Simulation summary

We ran RPBE on TiCo$_6$Ge$_3$Si$_3$ in P3m1 and found that its net magnetization is 0.0 μB/atom.
When hcp Cu in P63/mmc (+3% biaxial strain in the (11-20) plane, other dimensions held) is calculated with DFT-PBEsol, the lowest q = 0 optical phonon frequency ν$_{opt}$ (minus sign if imaginary) is 91.38 cm-1.
When TiV$_2$NbO$_8$ in Pm (uniaxially strained by -1.5% along [001]) is calculated with DFT (LDA), the net magnetization is 0.2 μB/atom.
We ran HSE06@PBE on ordered K$_{0.5}$Li$_{0.5}$S in P3m1 and found that its calculated energy gap is 2.2 eV.
When ordered W$_{0.5}$Mo$_{0.5}$O$_3$ in P2$_1$ is calculated with PW91, the formation energy per atom is -2.1 eV per atom.
When ordered PbZr$_{0.5}$Ti$_{0.5}$O$_3$ in Imm2 ([001]–[010] shear strain: +0.75%) is calculated with DFT (r2SCAN), the mean nearest-neighbour (NN) spacing is 2.046 Å, the shortest center-to-vertex distance in the O coordination polyhedron is 1.882 Å and the longest O bond length in the first coordination shell is 2.137 Å.
We ran PET-MAD-S 1.6 (machine-learned potential) on ZnGeN$_2$ in R3m (ε$_{biax}$ = -0.8% in the (0001) plane) and found that its lowest q = 0 optical phonon frequency ν$_{opt}$ (minus sign if imaginary) is 131.7 cm-1.
We ran DFT-PBE on ZrSiN$_2$O in Cc (in the GeSiN$_2$O lattice) and found that its calculated energy gap is 3.2 eV.
When Zn$_2$Al$_2$O$_5$ in P6$_3$/mmc is calculated with DFT-PBEsol, the unit cell dimension a is 3.087 Å, the c is 22.31 Å, the density is 4.774 g/cm³, the mean nearest-neighbour (NN) spacing is 1.915 Å, the shortest center-to-vertex distance in the Zn coordination polyhedron is 1.941 Å and the longest Zn bond length in the first coordination shell is 1.970 Å.
We ran DFT-PBEsol on ordered Al$_{0.25}$In$_{0.75}$P in P$\bar{4}$3m (uniaxially strained by +2% along [110]) and found that its calculated direct gap E$_g$,dir is 1.083 eV. Experimentally, Al0.25In0.75P (alloy, P63mc) has a band gap of 2.05 eV (nanostructure, 300 K, cathodoluminescence).
We ran mBJ on ordered Hf$_{0.5}$Zr$_{0.5}$O$_2$ in P4/mmm (at 8 GPa) (remark: doubtful) and found that its harmonic mean of the directional hole effective masses is 0.770 m0.
When CrMoCN in P3m1 (ε$_{biax}$ = +2% in the (0001) plane) is calculated with PBE+rVV10L (remark: doubtful: it includes the strain energy of another functional's geometry), the elastic strain energy is -1.664 meV per atom.